Compound & Symmetry & System & Functional & Result & experiment \\
\hline
MgPb2S2Se & Immm & - & HSE06 & atomic volume 24.4 Å³ per atom & - \\
ZnScSe2 & P4/mmm & - & PET-OMat-S (machine-learned potential) & ΔHf -1.02 eV per atom & - \\
TaTiB4 & Pmmm & superlattice with 1/1 periodicity & AM05+SOC & density of states within about 0.4 eV of the Fermi energy 0.245 states/eV per atom & - \\
Y2AlSi2 & Immm & biaxial ε∥ = -0.5%, (001) plane & SCAN+rVV10 & density of states within about 0.2 eV of the Fermi energy 0.445 states/eV per atom & - \\
PdPt5Ag2 & Immm & - & PBEsol & density of states within about 0.4 eV of the Fermi energy 0.974 states/eV per atom; GH 73.06 GPa; Hill-averaged Young's modulus 198.3 GPa; largest normal-mode wavenumber at the simulation cell's Brillouin-zone center 221.6 cm^-1; enthalpy of mixing ΔH_mix from the Cmmm end members Pd3Ag and Pt3Ag 7.117 meV atom⁻¹; Poisson's ratio from the Hill-averaged bulk and shear moduli 0.357 & - \\
Zr4C2SbP & P-6m2 & - & r²SCAN & atomic volume 16.9 Å³ per atom & - \\
2H-germanium & - & -2% uniaxial strain parallel to [1-100] & r²SCAN & atomic volume 22.5 Å³ per atom & unstrained Ge (Fd-3m): volume = 22.64 Å³/atom (298 K, diffraction) \\
Sr2AlVO6 & Fm-3m & - & SCAN0 & computed minimum direct band gap 3.769 eV & - \\